Simulation summary

Formula  Symmetry  Functional  Remark  Volume [A^3/atom]  lab value
MgH2MoO5  P-1, #2  MACE-MPA-0 (machine-learned potential)  -  13  volume 11.79 Å³/atom (diffraction)
AlNi  P4/mmm, #123  DFT-PBE  doubtful  12  AlNi (Pm-3m): volume 11.96 Å³/atom (diffraction)
anti-CdCl2-type dicesium oxide  R-3m, #166  DFT-r2SCAN  -  34  volume 33.10 Å³/atom (diffraction)
AlCu  P-6m2, #187  DFT-PBE  -  14  AlCu (C2/m): volume 14.03 Å³/atom (diffraction)
NaBiS2 (sodium bismuth disulfide)  I41/amd, #141  MACE-MPA-0 (machine-learned potential)  -  24  -
Ni (nickel)  -  ADP (force field)  -  11  volume 10.94 Å³/atom (293 K, diffraction)
ordered Ge0.25Si0.75  Cm, #8  SevenNet-l3i5 (machine-learned potential)  -  22  -
ordered Sn0.5Si0.25Ge0.25O2  Imm2, #44  rigid-ion Morse (force field)  -  10  -